Computed values

When thortveitite-type manganous pyrophosphate is calculated with PBEsol+U (remark: without LO-TO splitting), the top optical phonon is 1074 cm⁻¹.
We ran r²SCAN+rVV10 on Sr$_{2}$As (space group I4/mmm) (remark: without LO-TO splitting) and found that its top optical phonon is 158 cm⁻¹.
When Ag$_{2}$MgCrF$_{7}$ weberite is calculated with r²SCAN+U (remark: has imaginary modes; without LO-TO splitting), the top optical phonon is 578 cm⁻¹.
When monoclinic ytterbium oxyhydroxide is calculated with r²SCAN (remark: without LO-TO splitting), the top optical phonon is 3802 cm⁻¹.
When alpha-quartz germanium oxide (space group P3$_{1}$21) is calculated with r²SCAN (remark: without LO-TO splitting), the top optical phonon is 944 cm⁻¹. As measured, it has a highest zone-centre phonon of 960 cm⁻¹ (Raman).
We ran r²SCAN on beta-yttrium trialuminide (space group R-3m) (remark: without LO-TO splitting) and found that its top optical phonon is 317 cm⁻¹.
We ran r²SCAN on Ta$_{12}$NbO$_{33}$ (space group C2) (remark: has imaginary modes; without LO-TO splitting) and found that its top optical phonon is 1005 cm⁻¹.
We ran r²SCAN on Hf$_{5}$Sn$_{4}$ (space group P6$_{3}$/mcm) (remark: without LO-TO splitting) and found that its top optical phonon is 233 cm⁻¹.
We ran r²SCAN on SrS$_{3}$O$_{9}$ (space group P2$_{1}$) (remark: without LO-TO splitting) and found that its top optical phonon is 1312 cm⁻¹.
When barium pyroborate (space group P2$_{1}$/c) is calculated with r²SCAN (remark: without LO-TO splitting), the top optical phonon is 1364 cm⁻¹.
When orthorhombic Gd$_{2}$TiO$_{5}$ is calculated with GGA-PBEsol (remark: without LO-TO splitting), the top optical phonon is 838 cm⁻¹.
When CaWON$_{2}$ (space group P1) is calculated with r²SCAN (remark: without LO-TO splitting), the top optical phonon is 1067 cm⁻¹.
When TlCoUS$_{3}$ (space group Cmcm) is calculated with r²SCAN (remark: without LO-TO splitting), the top optical phonon is 306 cm⁻¹.
We ran r²SCAN+U on kieserite-type CoSeO₄·H₂O (remark: without LO-TO splitting) and found that its top optical phonon is 3331 cm⁻¹.
We ran r²SCAN+U on NiV2O6 (space group P-1) (remark: without LO-TO splitting) and found that its top optical phonon is 1004 cm⁻¹.
We ran r²SCAN on Hg2OCl (space group C2/c) (remark: without LO-TO splitting) and found that its top optical phonon is 552 cm⁻¹.
We ran r²SCAN on Zn$_{2}$SiSe$_{4}$ (space group I-42m) (remark: without LO-TO splitting) and found that its top optical phonon is 422 cm⁻¹.
We ran r²SCAN on stibiocolumbite (NbSbO$_{4}$) (remark: without LO-TO splitting) and found that its top optical phonon is 899 cm⁻¹.
When LaCu$_{2}$Sn$_{2}$ (space group P4/nmm) is calculated with r²SCAN (remark: has imaginary modes; without LO-TO splitting), the top optical phonon is 205 cm⁻¹.
When TaO$_{2}$I (space group Cmcm) is calculated with r²SCAN+rVV10 (remark: without LO-TO splitting), the top optical phonon is 799 cm⁻¹.
When TmCoIn$_{5}$ (space group P4/mmm) is calculated with r²SCAN (remark: without LO-TO splitting), the top optical phonon is 200 cm⁻¹.
When CaZrGe$_{2}$O$_{7}$ (space group C2) is calculated with r²SCAN (remark: without LO-TO splitting), the top optical phonon is 896 cm⁻¹.
We ran r²SCAN on Ca4As2S (space group I-42d) (remark: without LO-TO splitting) and found that its top optical phonon is 255 cm⁻¹.
When rhombohedral lanthanum orthoferrite (space group R-3c) is calculated with r²SCAN+U (remark: has imaginary modes; without LO-TO splitting), the top optical phonon is 684 cm⁻¹. In the lab, LaFeO3 (Pnma) shows a highest zone-centre phonon of 641.9 cm⁻¹ (powder, 80 K, Raman).
When KZnAs (space group P-6m2) is calculated with r²SCAN+rVV10 (remark: without LO-TO splitting), the top optical phonon is 248 cm⁻¹.
We ran r²SCAN on pyrite-type rhodium disulfide (remark: without LO-TO splitting) and found that its top optical phonon is 352 cm⁻¹.
When rhombohedral YOF (space group R-3m) is calculated with r²SCAN (remark: without LO-TO splitting), the top optical phonon is 484 cm⁻¹.
When KCuCrF$_{6}$ (space group P2$_{1}$/c) is calculated with r²SCAN+U (remark: without LO-TO splitting), the top optical phonon is 611 cm⁻¹.
We ran r²SCAN on bismuth oxysulfide (space group C2/c) (remark: has imaginary modes; without LO-TO splitting) and found that its top optical phonon is 490 cm⁻¹.
When FeB-type lanthanum monosilicide is calculated with r²SCAN (remark: without LO-TO splitting), the top optical phonon is 300 cm⁻¹.
When NdOsSi$_{3}$ (space group I4mm) is calculated with r²SCAN (remark: without LO-TO splitting), the top optical phonon is 409 cm⁻¹.
We ran r²SCAN on LaTiSbO$_{6}$ (space group P312) (remark: without LO-TO splitting) and found that its top optical phonon is 680 cm⁻¹.